{"formula": "ZnMn₂S₃(001) surface", "sg": "Immm", "case": "21.4 Å thick layer", "xc": "DFT-LDA", "remark": "not the ground state", "calculated band-gap energy [eV]": 0.00}
{"formula": "Ga₂Ca", "sg": "P6₃/mmc", "lab value": "formation enthalpy -116 kJ/mol (give or take 0.05, at 298 K, by liquid-gallium solution calorimetry)", "xc": "r²SCAN", "formation energy from the elements [eV/atom]": -0.60}
{"formula": "NbTaN₂(010) surface", "sg": "Pmm2", "case": "10.3 Å thick layer", "xc": "r²SCAN", "E_vac − EF [eV]": 4.36}
{"formula": "GaMg₂CuS₄", "sg": "I-42m", "xc": "SevenNet-0 (machine-learned potential)", "formation energy from the elements [eV/atom]": -0.98}
{"formula": "Ga₃InN₂As₂", "sg": "Pm", "xc": "PET-OMat-S (machine-learned potential)", "Hill-averaged shear modulus GH [GPa]": 40.36, "polycrystalline Young's modulus (Hill) [GPa]": 104.4, "maximum zone-centre phonon frequency ω_max of the modelled cell [1/cm]": 511.5, "enthalpy of mixing ΔH_mix from the Pmc21 end members In₂NAs and Ga₂NAs [meV per atom]": 45.5, "polycrystalline Poisson's ratio ν (Hill average)": 0.294, "calculated Vickers hardness (empirical relation) [GPa]": 6.094}
{"formula": "anatase IrO2", "sg": "I41/amd", "case": "neutral N interstitial, 30-atom cell", "xc": "GGA-PBEsol", "density of states within about 0.4 eV of the Fermi energy [states/eV per atom]": 0.486}
{"formula": "cesium iodate (CsIO₃)", "sg": "R3m", "lab value": "band gap 4.2 eV (powder)", "xc": "HSE", "calculated largest eigenvalue gap in the neighborhood of the Fermi level [eV]": 4.301, "calculated energy separation between the highest filled and lowest empty states [eV]": 4.301}
{"formula": "silver subfluoride (Ag₂F)", "sg": "P-3m1", "case": "(10-10) surface plane, 10.2 Å thick layer", "xc": "GGA-PBE", "E_vac − EF [eV]": 5.01}
{"formula": "Janus PtSSe", "case": "nanosheet, 1L", "xc": "DFT-LDA", "remark": "doubtful", "E_vac − E_VBM [eV]": 6.53}
{"formula": "ThY", "sg": "P4/mmm", "xc": "PET-MAD-S 1.6 (machine-learned potential)", "Hill-averaged shear modulus GH [GPa]": 22.30, "polycrystalline Young's modulus (Hill) [GPa]": 54.62, "ΔH_mix from the Fm-3m end members Th and Y [meV per atom]": -7.949, "polycrystalline Poisson's ratio ν (Hill average)": 0.225, "polycrystalline longitudinal elastic wave velocity vl [km s⁻¹]": 2.750, "isotropic aggregate VS [km s⁻¹]": 1.639}
{"formula": "hexagonal tungsten mononitride(11-20) surface", "sg": "P-6m2", "case": "5.7 Å thick layer", "xc": "MACE-MPA-0 (machine-learned potential)", "surface energy per unit area [J/m^2]": 2.11}
{"formula": "Bi₃Al₂Ga₂As", "sg": "Fmm2", "xc": "GGA-PBE", "calculated band-gap energy [eV]": 0.00}
{"formula": "MoWN₂", "sg": "P3m1", "case": "neutral vacant Mo site (Va_Mo) (site 1 of 2), biaxial ε∥ = -2% on (0001), 32 atoms/cell", "xc": "GGA-PBE", "density of states within about 0.4 eV of the Fermi energy [states/eV per atom]": 0.339}
{"formula": "Al₃Pb₂SrGe₃H₃", "sg": "R3", "xc": "PET-MAD-S 1.6 (machine-learned potential)", "volume [Å³/atom]": 19.9}
{"formula": "CdB₄Sn", "sg": "Pmmm", "case": "Li replacing Cd (Li_Cd), sublattice concentration 1/4", "xc": "r²SCAN", "energy of substitution [eV]": -1.88}
{"formula": "Zn₄CaSrP₄", "sg": "C2/m", "xc": "r2SCAN+D3(BJ)-ATM", "volume [Å³/atom]": 19.5}
{"formula": "Pt₃Li₂B", "sg": "P4₃32", "lab value": "band gap 0 eV (a metal, no gap)", "xc": "GGA-PBEsol", "calculated band-gap energy [eV]": 0.00}
{"formula": "Sn₂Si₃Ge₅", "sg": "C2", "xc": "WC", "remark": "doubtful", "average electron effective mass [m0]": 0.12}
{"formula": "chalcopyrite silver gallium selenide(110) surface", "sg": "I-42d", "case": "8.4 Å thick layer", "lab value": "bulk AgGaSe2 (I-42d): band gap 1.83 eV", "xc": "SCAN", "calculated band-gap energy [eV]": 1.74}
{"formula": "Zr2CN", "sg": "R-3m", "case": "(11-20) surface, 9.8 Å film", "xc": "GGA-PBEsol", "density of states within about 0.2 eV of the Fermi energy [states/eV per atom]": 0.397}
{"formula": "CoSb3", "sg": "Im-3", "case": "Ni substituting for Co, 25% Ni", "xc": "HSEsol", "remark": "doubtful", "net μ_spin per cell [μB]": 0.000, "maximum local spin moment [μB]": 0.021}
{"formula": "Co₃FeB₂(110) surface", "sg": "Fmm2", "case": "7.3 Å thick layer", "xc": "GGA-PBE", "⟨dNN⟩ [Å]": 2.032, "separation of the film's two opposite outermost atomic planes [Å]": 6.255, "shortest interatomic distance [Å]": 1.924}
{"formula": "InMn₂B₂(100) surface", "sg": "Cmmm", "case": "4.3 Å thick layer", "xc": "GGA-PBE", "remark": "doubtful", "density of states within about 0.2 eV of the Fermi energy [states/eV per atom]": 1.436}
{"formula": "ScBAs₂", "sg": "Cm", "case": "Sn replacing Sc (Sn_Sc) (12-fold site), sublattice concentration 1/9", "xc": "GGA-PBE", "density of states within about 0.4 eV of the Fermi energy [states/eV per atom]": 0.275}